Pb<sub>3</sub>Hf<sub>2</sub>ZrO<sub>9</sub> [P3m1] was studied in hybrid DFT (HSE06), where its calculated density equals 9.259 g cm⁻³, its nearest-neighbor distance averaged over all atoms equals 2.105 Å, its a-axis length equals 5.868 Å, its unit cell dimension c equals 7.301 Å and its average nearest-neighbor distance at the 6-coordinate Zr site equals 2.106 Å.

CdScAsS [R3m] was studied in r2SCAN-L, where its hole conductivity effective mass (directional harmonic mean) equals 1.729 m_0.

KGdTe2 [R-3m] (+1.6% uniaxial strain along [0001], other dimensions held) was studied in hybrid DFT (HSE06), where its maximum spin magnetic moment on a single atom equals 7.070 μB, its strain-induced change in total energy equals 1.272 meV/atom and its uniaxial stress (+ tensile, − compressive) equals 0.693 GPa.

HfV3O8 [Immm] was studied in DFT (r2SCAN), where its Hf–neighbour distance averaged over the 6 closest atoms equals 2.060 Å.

CoAlSi [P4/nmm] was studied in hybrid DFT (HSE06), where its volume equals 13 Å^3/atom.

BaPt2Zn2 [I4/mmm] was studied in DFT (PBEsol) (remark: without LO-TO splitting), where its highest-frequency Γ mode without LO–TO splitting equals 173 1/cm.

Within WC, Ti<sub>2</sub>TaAl<sub>3</sub> [Cmmm] is found to have a calculated bandgap energy of 0.0 eV.

Within MS-B86bl, Ti<sub>4</sub>NbCo<sub>5</sub> [P4/mmm] is found to have a net magnetization of 0.4 Bohr magnetons per atom.

Within DFT (r2SCAN), Ti<sub>3</sub>NbCN<sub>3</sub> [Pmm2] is found to have a calculated bandgap energy of 0.0 eV.

Within vdW-DF3-opt1, MoHf<sub>3</sub>CN<sub>3</sub> [Amm2] is found to have a DOS within ~0.2 eV of E<sub>F</sub> of 0.326 states/eV per atom.

Within r2SCAN+SOC, VHfCN [I-4m2] is found to have a volume of 11 Å^3/atom.

Within r2SCAN+SOC, Sr<sub>2</sub>BeAs<sub>2</sub> [Cmc2<sub>1</sub>] is found to have a DOS within ~0.4 eV of E<sub>F</sub> of 0.058 states/eV per atom.

Sc<sub>3</sub>Te<sub>2</sub>Se [P-3m1] was studied in AM05, where its DOS within ~0.2 eV of E<sub>F</sub> equals 0.746 states/eV per atom.

wurtzite zinc sulfide [P6<sub>3</sub>mc] (-1.2% uniaxial strain parallel to [11-20]) was studied in Stillinger-Weber (force field), where its volume equals 20 Å^3/atom. Experiment gives unstrained ZnS (P63mc) a volume of 19.81 Å³/atom (diffraction).

Within hybrid DFT (HSE06), Ga2Al5As2Sb5 [R3m] is found to have a calculated minimum direct band gap of 0.982 eV.

MgScZnNi [F-43m] was studied in PET-OMat-S (machine-learned potential), where its bulk modulus B equals 81 GPa.

Within DFT (r2SCAN), GaAlN<sub>2</sub> [R3m] is found to have a ΔH<sub>f</sub> of -1.2 eV/atom.

Within r2SCAN+SOC, PtTe [R3m] is found to have a volume of 23 Å^3/atom. Measurements on PtTe (P63/mmc) find a volume of 19.93 Å³/atom (diffraction).

double perovskite Ba<sub>2</sub>ScNbO<sub>6</sub> was studied in DFT (r2SCAN), where its volume equals 14 Å^3/atom.

Ag2ZnSiSTe3 [Cm] (on the lattice of Ag2CdSiSTe3) was studied in DFT (r2SCAN), where its calculated minimum direct band gap equals 0.440 eV.

Within DFT (PBEsol), BaAgSn [Imm2] is found to have a volume of 29 Å^3/atom.

Within MACE-MPA-0 (machine-learned potential), SrAu<sub>2</sub>AgZn<sub>2</sub> [P-3m1] is found to have a bulk modulus B of 57 GPa.

Within GFN1-xTB (tight binding), beryllium selenide [P4/nmm] (remark: doubtful: it relaxed to a cell whose proportions differ from the given one's by over 8%) is found to have a lowest zone-center optical phonon frequency (negative if imaginary) of 103.2 1/cm.

Within TM, RbCdIrBrCl5 [P1] is found to have a ΔH<sub>f</sub> of -1.1 eV/atom.